Task: estimate the r2SCAN result for Ti2Ga [Immm].
Answer: atomic volume 16.1 Å^3/atom
In the lab, Ti2Ga (P63/mmc) shows a volume of 16.15 Å³/atom (diffraction).

Task: estimate the LDA result for ordered TiNbSe0.5S0.5 [Imma].
Answer: atomic volume 16.6 Å^3/atom

Task: estimate the r2SCAN result for CuPbBi [F-43m] (external pressure of 3 GPa).
Answer: atomic volume 24.6 Å^3/atom

Task: estimate the r2SCAN result for SrZn2AgGa [I4mm].
Answer: atomic volume 21.0 Å^3/atom

Task: estimate the r2SCAN result for MgPb2Se3 [P-3m1] (-2.4% equibiaxial strain in (0001)).
Answer: atomic volume 25.7 Å^3/atom

Q: What does r2SCAN+D3(BJ)-ATM give for WAg2Cu [Pmmm]?
A: The atomic volume is 15.3 Å^3/atom.

Task: estimate the MS-PBEl result for Ga3NAs2 [I-4m2] (+0.5% biaxial strain in the (001) plane).
Answer: atomic volume 18.9 Å^3/atom

Q: What does SevenNet-l3i5 (machine-learned potential) give for B5N4As [I-4m2] (remark: doubtful: it relaxed to a cell whose proportions differ from the given one's by over 8%)?
A: The atomic volume is 7.1 Å^3/atom.